First-principles data

Task: estimate the TM result for CsAlAsH [P3m1] (ε$_{biax}$ = +2.4% in the (0001) plane).
Answer: directional harmonic mean hole mass ⟨1/m$_{h}$*⟩⁻¹ 1.272 m₀, E$_{strained}$ − E$_{unstrained}$ 7.187 meV atom⁻¹ and average of the two in-plane principal stresses (tension taken as positive) 1.985 GPa

Q: What does HSE give for AgCu2Sn4 [R-3m]?
A: The N(E) within ~0.2 eV of E$_{F}$ is 0.333 states/eV per atom.

Q: What does HSE give for Sr$_{2}$CdAl$_{7}$ [P$\bar{4}$m2]?
A: The average volume per atom is 22.6 Å3/atom.

Q: What does r²SCAN give for TaWMo$_{3}$ [Cm] (ε$_{biax}$ = -1.2% in the (001) plane)?
A: The lattice constant a is 12.96 Å, the b lattice parameter is 4.440 Å, the c lattice constant is 2.804 Å, the density ρ is 13.56 g/cc, the mean nearest-neighbour distance is 2.700 Å and the shortest Ta nearest-neighbour distance is 2.737 Å.

Q: What does HLE16 give for C12H14N4O2 [P21/c] (at 4.5 GPa)?
A: The m$_{e}$* is 3.00 m₀.

Task: estimate the optB88-vdW result for orthorhombic GeS [Pnma] (remark: doubtful: the differences between the cells may be largely numerical noise or rounding).
Answer: m$_{e}$* 0.29 m₀

Q: What does GGA-PBEsol give for Ag$_{3}$P$_{11}$ [Cm] (at a pressure of 4.5 GPa)?
A: The average volume per atom is 18.6 Å3/atom.
Measurements on Ag3P11 (Cm) at ambient pressure find a volume of 20.31 Å³/atom (diffraction).

Task: estimate the GGA-PBEsol result for Zr$_{8}$Ru$_{3}$Pd [P4/mmm].
Answer: frequency of the lowest Γ-point optical mode (negative values denote imaginary frequencies) 42.51 cm-1

Q: What does rigid-ion Morse (force field) give for LiNbO3-type zinc metagermanate (ε$_{biax}$ = -1.6% in the (11$\bar{2}$0) plane)?
A: The E$_{strained}$ − E$_{unstrained}$ is 7.111 meV atom⁻¹ and the average of the two in-plane principal stresses (tension taken as positive) is -7.723 GPa.

Q: What does GGA-PBEsol give for Sc$_{3}$N [R$\bar{3}$c] (ε$_{biax}$ = -1% in the (10$\bar{1}$0) plane)?
A: The N(E) within ~0.2 eV of E$_{F}$ is 1.287 states/eV per atom, the E$_{strained}$ − E$_{unstrained}$ is 2.097 meV atom⁻¹ and the average of the two in-plane principal stresses (tension taken as positive) is -1.904 GPa.

Task: estimate the GGA-PBEsol result for ZrCo$_{3}$Al$_{2}$ [P4/mmm] (remark: without LO-TO splitting).
Answer: maximum zone-center phonon frequency (no LO-TO splitting) 384 cm-1

Task: estimate the GGA-PBEsol result for FeIn$_{2}$SnO$_{6}$ [R$\bar{3}$] (ferromagnetic (0001) planes stacked antiferromagnetically).
Answer: theoretical bandgap energy 0.00 eV

Q: What does BEEF-vdW give for NbNiSi [Imm2]?
A: The average volume per atom is 13.7 Å3/atom.

Task: estimate the r²SCAN result for K$_{4}$Li$_{2}$AlGaP$_{4}$ [I222] (ε$_{biax}$ = +0.75% in the (001) plane).
Answer: directional harmonic mean hole mass ⟨1/m$_{h}$*⟩⁻¹ 1.894 m₀, E$_{strained}$ − E$_{unstrained}$ 0.469 meV atom⁻¹ and average of the two in-plane principal stresses (tension taken as positive) 0.489 GPa

Q: What does r²SCAN give for PbBPO5 [P3121] (-1.2% biaxial strain in the (10-10) plane)?
A: The c lattice constant is 6.797 Å, the density ρ is 5.828 g/cc, the mean nearest-neighbour distance is 1.615 Å, the shortest P nearest-neighbour distance is 1.502 Å, the d$_{max}$ from P to its first coordination shell is 1.580 Å and the out-of-plane strain normal to (10$\bar{1}$0) is 0.939 %.
Experimentally, unstrained PbBPO5 (P3121) has a = 6.851, c = 6.821 Å (diffraction).

Q: What does HSE give for γ-TiCu [P4/nmm] (sheared by +0.75% between the [110] and [001] axes)?
A: The N(E) within ~0.2 eV of E$_{F}$ is 0.437 states/eV per atom, the mean Fermi speed is 4.753 10⁵ m/s, the E$_{strained}$ − E$_{unstrained}$ is 0.241 meV atom⁻¹ and the shear stress component is 0.647 GPa.